Simulation summary

Task: estimate the PET-OMAD-S (machine-learned potential) result for Pb2Mg2SSe3 in P4mm (remark: without LO-TO splitting).
Answer: highest Γ-point phonon frequency 260 1/cm

Q: What does LDA give for CF4 in C2/c (at 8 GPa)?
A: The volume is 8.7 Å3/atom.
In the lab, CF4 (C2/c) at ambient pressure shows a volume of 13.32 Å³/atom (diffraction).

Q: What does GFN1-xTB (tight binding) give for HfPt7 intermetallic in Fm-3m, #225?
A: The longitudinal wave speed cL in a polycrystal is 3.101 km s⁻¹, the S-wave velocity of the polycrystalline material is 0.911 km s⁻¹ and the Debye temperature ΘD from the average sound velocity is 117.3 K.

Q: What does SCAN give for Zr3Pt2NiSi3 in Imm2 (remark: doubtful: it includes the strain energy of another functional's geometry)?
A: The ΔHf is -1.15 eV/atom.

Task: estimate the LDA result for calcium aluminum telluride (CaAl2Te4) in P-42m, #111.
Answer: C11 38.18 GPa, C12 36.96 GPa, C13 19.42 GPa, C33 35.77 GPa and C44 -4.41 GPa

Q: What does r2SCAN give for K2CdSiTe4 in Fmm2 (+2.25% biaxial strain in the (010) plane)?
A: The volume is 34.6 Å3/atom.

Task: estimate the MS-B86bl result for hafnium tin oxide (HfSn3O8) in P422, #89.
Answer: volume 11.3 Å3/atom

Q: What does HSE06 give for TaPd6Sb in P4/mmm?
A: The calculated band gap is 0.00 eV.

Q: What does r2SCAN give for PbCd4Se5 in Imm2 (-4.5% uniaxial strain along [001], other dimensions held)?
A: The strain energy is 11.20 meV per atom and the uniaxial stress (+ tensile, − compressive) is -2.394 GPa.

Q: What does PBEsol give for C6Cs2LiN6Ru in Fm-3m, #225?
A: The ΔHf is -0.11 eV/atom.

Task: estimate the PBEsol result for calcium copper oxide (CaCu2O3) in Cmmm, #65.
Answer: bulk modulus 117 GPa

Q: What does PBEsol give for magnesium pyrovanadate in P-1, #2 (-1% uniaxial strain along [010])?
A: The strain energy is 0.404 meV per atom and the uniaxial stress (+ tensile, − compressive) is -1.010 GPa.

Q: What does r2SCAN give for Ti3NP in I4/mcm?
A: The ρ is 4.799 g cm⁻³, the average nearest-neighbor distance is 2.162 angstrom, the unit-cell edge length a is 5.466 angstrom, the cell length c is 8.735 angstrom and the mean bond length between the Ti site and its 2 nearest neighbours is 2.074 angstrom.

Q: What does r2SCAN give for rosiaite-type lead metaantimonate (-4.5% biaxial strain in the (0001) plane)?
A: The volume is 14.1 Å3/atom.
In experiments on unstrained PbSb2O6 (P-31m), the volume is 14.54 Å³/atom (diffraction).

Task: estimate the r2SCAN result for magnesium metasilicate in P21/c, #14 (+1% biaxial strain in the (100) plane).
Answer: longest Si–neighbour distance in the first coordination sphere 1.680 angstrom and strain perpendicular to the (100) plane -0.509 %

Task: estimate the PBEsol result for Fe4Pt3Ni intermetallic in Pmmm, #47.
Answer: bulk modulus 226 GPa

Q: What does rSCAN give for C4Cr4NW in R-3m, #166 (remark: doubtful: it includes the strain energy of another functional's geometry)?
A: The ΔHf is -0.05 eV/atom.

Q: What does HSE12s give for HfZr2Si2 in P3m1?
A: The calculated band gap is 0.00 eV.

Task: estimate the HSE06 result for BaSrSnS4 in I4mm.
Answer: ΔHf -1.39 eV/atom

Task: estimate the r2SCAN result for SrCoHgGa2 intermetallic in P4/mmm, #123 (remark: doubtful: two programs disagree under PBEsol).
Answer: n at 589 nm 4.435

Q: What does LDA give for magnesium telluride in Fm-3m, #225?
A: The median of the optical transition energies is 4.278 eV.

Q: What does HSE06+D3(BJ) give for C4HClN2S2 in P21/c, #14?
A: The calculated min. direct gap is 2.465 eV.

Q: What does PET-OMat-S (machine-learned potential) give for ZrTiCo2 in Fm-3m (remark: without LO-TO splitting)?
A: The highest Γ-point phonon frequency is 229 1/cm.

Task: estimate the M06-HF result for C14H4S12 in P-1, #2 (+3% uniaxial strain along [010]) (remark: doubtful: the cells may differ in a second way, such as a distortion that only some of them made, so their differences needn't come from the stated change).
Answer: calculated band gap 7.07 eV